{"compound": "CuAu-ordered GaAs0.5Sb0.5", "method": "vdW-DF-cx", "formation energy [eV/atom]": -0.2}
{"compound": "YLuSbBi", "space_group": "No. 160", "method": "MACE-MPA-0 (machine-learned potential)", "formation energy [eV/atom]": -1.0}
{"compound": "NaAuC2N2", "space_group": "No. 148", "method": "GGA-PBE", "formation energy [eV/atom]": -0.1}
{"compound": "B3Sb2As", "space_group": "No. 44", "method": "PET-OMat-S+D3(BJ) (machine-learned potential)", "formation energy [eV/atom]": 0.3}
{"compound": "C15 MgZn2", "method": "PET-MAD-S 1.6 (machine-learned potential)", "formation energy [eV/atom]": -0.2, "experiment": "MgZn2 (P63/mmc): formation enthalpy -41.4 kJ/mol, or -0.143 eV/atom (298 K, acid solution calorimetry)"}
{"compound": "Zr3Cu4Ga2", "space_group": "No. 189", "method": "GGA-PBEsol", "formation energy [eV/atom]": -0.4}
{"compound": "Ti3ZrO8", "space_group": "Cmmm", "method": "PW91", "remark": "doubtful: it includes the strain energy of another functional's geometry", "formation energy [eV/atom]": -3.1}
{"compound": "MnCoPt6", "space_group": "Pmm2", "method": "GGA-PBEsol", "formation energy [eV/atom]": -0.1}
{"compound": "TaWSe4", "space_group": "No. 187", "method": "LDA", "remark": "doubtful: it includes the strain energy of another functional's geometry", "formation energy [eV/atom]": -0.7}
{"compound": "ordered HgS0.5Se0.5", "space_group": "No. 156", "method": "MS2", "remark": "doubtful: it includes the strain energy of another functional's geometry", "formation energy [eV/atom]": -0.1}
{"compound": "AlTaO4", "space_group": "No. 2", "system": "ordering with P-1 symmetry, 71% of pairs unlike", "method": "GGA-PBE", "formation energy [eV/atom]": -2.9}
{"compound": "ZrTi2VSi4", "space_group": "No. 25", "method": "PET-MAD-S 1.6 (machine-learned potential)", "formation energy [eV/atom]": -0.5}
{"compound": "Ba2MnB6O12", "space_group": "No. 148", "method": "PBE+U", "formation energy [eV/atom]": -3.0}
{"compound": "HfGeSiSe6", "space_group": "No. 3", "method": "MACE-MPA-0 (machine-learned potential)", "formation energy [eV/atom]": -0.4}
{"compound": "NbBGe2", "space_group": "R3m", "method": "GGA-PBEsol", "formation energy [eV/atom]": 0.1}
{"compound": "RuMoGe2Si2", "space_group": "No. 38", "method": "GGA-PBEsol", "remark": "doubtful: it includes the strain energy of another functional's geometry", "formation energy [eV/atom]": -0.2}
{"compound": "Sr3Ru2O7", "space_group": "I4/mmm", "method": "GGA-PBE", "formation energy [eV/atom]": -2.0}
{"compound": "2H-SiC", "space_group": "No. 186", "system": "wurtzite-type initial configuration", "method": "PET-OMAD-S (machine-learned potential)", "formation energy [eV/atom]": -0.3, "experiment": "SiC (cubic, beta, F-43m): formation enthalpy -65.3 kJ/mol (298.15 K)"}
{"compound": "TaCo2", "space_group": "No. 227", "method": "GGA-PBEsol", "formation energy [eV/atom]": -0.3}
{"compound": "CoCuAl", "space_group": "No. 216", "method": "GGA-PBE", "formation energy [eV/atom]": 0.2}
{"compound": "Tl2InSbS4", "space_group": "P-42m", "method": "LDA", "formation energy [eV/atom]": -0.2}
{"compound": "Pd3Au2CuSn6", "space_group": "No. 164", "method": "PET-OMat-S (machine-learned potential)", "formation energy [eV/atom]": -0.3}
{"compound": "15R-ZnS", "system": "initial space group R3m, form 2", "method": "r²SCAN+rVV10", "remark": "doubtful: it includes the strain energy of another functional's geometry", "formation energy [eV/atom]": -1.0, "experiment": "ZnS (F-43m): formation enthalpy -1.068 eV/atom"}
{"compound": "Ge2SbAlS5", "space_group": "No. 156", "method": "LDA", "formation energy [eV/atom]": -0.6}
{"compound": "PtGeSeTe", "space_group": "No. 123", "method": "GGA-PBEsol", "formation energy [eV/atom]": -0.1}
{"compound": "Pb2ZrNbO6", "space_group": "P4mm", "method": "GGA-PBEsol", "formation energy [eV/atom]": -2.3}
{"compound": "Ni3Cu3Sn2", "space_group": "No. 6", "method": "SCAN", "remark": "doubtful: it includes the strain energy of another functional's geometry", "formation energy [eV/atom]": 0.0}
{"compound": "CdPtInPb", "space_group": "No. 216", "method": "PBE+SOC", "remark": "doubtful: it includes the strain energy of another functional's geometry", "formation energy [eV/atom]": 0.1}
{"compound": "Mg3CdZn2Se6", "space_group": "P3m1", "method": "PET-OMat-S (machine-learned potential)", "formation energy [eV/atom]": -1.0}
{"compound": "Gd3Au3Ga8", "space_group": "No. 71", "method": "PBE+U", "formation energy [eV/atom]": -0.5}
{"compound": "B2 NiSi", "space_group": "Pm-3m", "method": "GGA-PBEsol", "formation energy [eV/atom]": -0.4, "experiment": "NiSi (Pnma): formation enthalpy -20.6 kcal/mol (298 K)"}
{"compound": "AlB3As4", "space_group": "No. 44", "method": "PBE+D4", "remark": "doubtful: it includes the strain energy of another functional's geometry", "formation energy [eV/atom]": 0.6}